trigonal Ba1 Mg2 N2 in P-3m1, No. 164 / PET-OMAD-S (machine-learned potential) / lowest zone-center optical phonon frequency (negative if imaginary): 91.93 cm^-1
cubic Li1 Rh1 Sb1 Y1 in F-43m, No. 216 / PBEsol / direction-averaged hole mass mh (harmonic mean): 0.314 m0 / G_Hill: 56.36 GPa / Hill Young's modulus EH: 143.9 GPa / stiffness matrix element C11: 162.6 GPa / stiffness matrix element C12: 79.51 GPa
M'-YTaO4, (100) plane strained biaxially by -1% / r2SCAN / V/N: 12 Å³/atom; vs experimental value: unstrained YTaO4 (P2/c): volume = 12.22 Å³/atom (diffraction)
MnP-type PtGe in Pnma, -1.5% biaxial strain in the (001) plane / r2SCAN (remark: without LO-TO splitting) / top zone-centre optical mode: 257 cm^-1